With PBEsol, we obtain for Si7C (Amm2) a volume of 17.3 Å³ per atom.
With PBEsol, we obtain for ScIn4GaN6 (C2/m) a transverse speed of sound in a polycrystal of 3.612 km/s and an elastic Debye temperature of 525.2 K.
With rMS-RPBEl, we obtain for Y3AgO6 (P2/m) an electron effective mass of 1.05 electron masses.
Experimentally, unstrained ZnS (phase not stated) has a band gap of 3.6 eV (300 K). Calculations on 15R-ZnS (R3m) (+0.8% biaxial strain in the (0001) plane) with r2SCANh yield a theoretical band gap of 3.40 eV.
In the lab, MgGeO3 (R-3) shows a highest zone-centre phonon of 719 cm⁻¹ (powder, 293 K, Raman spectroscopy). Calculations on magnesium metagermanate ilmenite with MACE-MPA-0+D3(BJ) (machine-learned potential) (remark: without LO-TO splitting) yield a highest zone-center phonon of 680 cm⁻¹.
With PBEsol, we obtain for W6Pb2GeP3 (Cmm2) a density of states within about 0.4 eV of the Fermi level of 0.524 states/eV per atom, a shear modulus (Hill average) of 100.6 GPa, a Young's modulus (Hill average) of 247.9 GPa, a highest zone-centre vibration of the computed cell of 392.8 cm⁻¹, an energy of mixing from W2GeP and W2PbP in the P4mm structure of 57.73 meV/atom and a Poisson's ratio (Hill average) of 0.232.
Calculations on RbLi2Bi (R-3m) with r²SCAN yield a theoretical band gap of 0.55 eV.
With PBEsol, we obtain for barium hexafluorotitanate (BaTiF6) (R-3m) (under uniaxial strain of +2.4% in the [11-20] direction) a volume of 14.3 Å³ per atom.
With PBEsol, we obtain for Ca5SSe4 (Immm) a hole mass (harmonic mean over directions) of 0.397 m_e, a shear modulus (Hill average) of 36.06 GPa, a Young's modulus (Hill average) of 88.38 GPa, a Poisson's ratio (Hill average) of 0.226 and a longitudinal speed of sound in a polycrystal of 5.252 km/s.
Calculations on InGeTe2 (R-3m) (-0.5% uniaxial strain along [1-100]) with r²SCAN yield a density of states within about 0.2 eV of the Fermi level of 0.384 states/eV per atom, a mean Fermi velocity of 7.657 10⁵ m/s, an energy relative to the unstrained cell of 0.096 meV/atom and a uniaxial stress, positive in tension of -0.264 GPa.
Calculations on Si2SnGe (Fmm2) with MACE-MPA-0 (machine-learned potential) yield a highest zone-centre vibration of the computed cell of 313.1 cm⁻¹.
Calculations on Ca2BiI (R-3m) with evGW0@r2SCAN yield a theoretical band gap of 1.96 eV.
As measured, SnO2 (P42/mnm) has a band gap of 3.6 eV (300 K, optical). Calculations on anatase-type tin dioxide with HSE06 yield a theoretical band gap of 3.34 eV.
Calculations on Ti3Sn (P4/mmm) with N12 yield a volume of 17.4 Å³ per atom.
With r²SCAN, we obtain for LaTeBr (P4/nmm) (fixed LaTeCl cell) (remark: without LO-TO splitting) a highest zone-center phonon of 191 cm⁻¹.
With rVV10, we obtain for In2HfN2 (R-3m) a bulk modulus of 50 GPa.